Calculated properties

- orthorhombic Mo₂WAl₉ (#69): rev-vdW-DF2 mean atomic volume 15.1 Å3/atom
- marcasite FeS2 (Pnnm): r²SCAN first-shell S bond distance (max.) 2.248 Å
- tetragonal Hf₃ZrC₄ (#139): HSE06 (remark: doubtful: it includes the strain energy of another functional's geometry) E_form -1.05 eV per atom
- tetragonal Mg₃BN₃ (#123), -2% equibiaxial strain in (001): rVV10 mean atomic volume 10.6 Å3/atom [lab value: unstrained Mg3BN3 (P63/mmc): volume = 12.46 Å³/atom (diffraction)]
- 1T-HfSe2 (P-3m1), -1.6% uniaxial strain along [11-20]: PET-OMAD-S+D3(BJ) (machine-learned potential) softest optical mode frequency at q = 0 (negative if unstable) 106.8 1/cm
- orthorhombic CoFeB₂ (#38): HSE06 (remark: doubtful) mean atomic volume 8.1 Å3/atom
- tetragonal Au₃Zn (#123): PBEsol E_form -0.13 eV per atom
- rhombohedral Ba₃Lu₄O₉ (#148): HSE06 theoretical lowest direct bandgap 4.981 eV [lab value: Ba3Lu4O9 (R3): band gap = 5.64 eV (powder, diffuse reflectance)]
- trigonal Cd₃Se₂Te (#156), +1.5% equibiaxial strain in (0001): rSCAN energy relative to the unstrained structure 3.087 meV atom⁻¹, mean in-plane normal stress in the tension-positive convention 1.145 GPa
- β-Cu₂HgI₄: r²SCAN ω_max(Γ) of the simulation cell 135.9 1/cm
- rhombohedral Mg₃HgSe₄ (#166): PBEsol E_form -0.92 eV per atom
- rhombohedral CdHg₃ZnSe₅ (#160): HISS+SOC theoretical VBM–CBM gap 0.50 eV
- rhombohedral InAgSSe (#166): MACE-MPA-0 (machine-learned potential) softest optical mode frequency at q = 0 (negative if unstable) 19.79 1/cm
- hexagonal SrCdSn (#186): RPA@r²SCAN (remark: doubtful: it includes the strain energy of another functional's geometry) E_form -0.59 eV per atom
- hexagonal Nb₄ZnSiC₂ (#187), constrained to the Nb₄ZnAlC₂ lattice: HSE06 N(E) within ~0.2 eV of E_F 0.430 states/eV per atom
- cubic Ti₃Zn (#223): vdW-DF-C09 E_form -0.17 eV per atom
- orthorhombic Cs₂P₂SO₅ (#44): HISS theoretical lowest direct bandgap 6.281 eV
- BaZnAuGa2 (Imm2): PBEsol softest optical mode frequency at q = 0 (negative if unstable) 58.92 1/cm, electron-phonon coupling constant λ 0.592, electron mean free path at 300 K 5.831 nm
- monoclinic BaHfBi₂O₈ (#12): r²SCAN+D3(BJ)-ATM mean atomic volume 15.7 Å3/atom
- monoclinic Mg₂TiGeO₆ (#12): SCAN+rVV10 theoretical lowest direct bandgap 2.844 eV
- orthorhombic K₂EuCdBiSb (#24): r²SCAN bulk modulus K 21 GPa
- monoclinic CaOF (#12): revTPSS (remark: doubtful: it includes the strain energy of another functional's geometry) E_form -2.98 eV per atom
- orthorhombic Pb₃SiGe₄ (#38): HSE06 theoretical VBM–CBM gap 0.00 eV
- tetragonal NiAu (#129), pressure: 4 GPa: r²SCAN ΔV/V -2.409 %
- In3Ga5P8 (P3m1): PET-OMat-S (machine-learned potential) c44 33.12 GPa, ν (Hill average) 0.257, theoretical Vickers hardness (H_v, empirical model) 5.833 GPa, aggregate compressional wave velocity V_P 5.267 km/s, transverse acoustic velocity v_T in polycrystalline form 3.013 km/s, Debye characteristic temperature from elastic data 350.7 K
- hexagonal Mo₂Co₃Ni (#187): r²SCAN (remark: doubtful; without LO-TO splitting) maximum zone-center phonon frequency (no LO-TO splitting) 272 1/cm
- cubic Ir₇Rh (#225): PBEsol+DMFT largest paramagnetic-state d-shell local moment at long times 0.070 μ_B, largest instantaneous d-electron local moment 1.278 μ_B, mass enhancement factor 1.020
- tetragonal Pd₂CuZn (#99): PBEsol mean atomic volume 13.4 Å3/atom
- NiPd5 (Cmmm): PBEsol mean atomic volume 14.0 Å3/atom
- CdZn3STe3 (R3m): PBEsol c13 35.08 GPa, c33 92.85 GPa, c44 19.77 GPa, ν (Hill average) 0.317, aggregate compressional wave velocity V_P 3.853 km/s, transverse acoustic velocity v_T in polycrystalline form 1.996 km/s
- rhombohedral Rb₂AuI (#166): SG4 E_form -0.74 eV per atom
- rhombohedral ZnSnBr₆ (#148): r²SCAN ρ 4.889 g/cm^3, average nearest-neighbor distance 2.633 Å, unit-cell parameter a 6.602 Å, cell length c 17.91 Å, average distance from the Br site to its 2 nearest neighbors 2.639 Å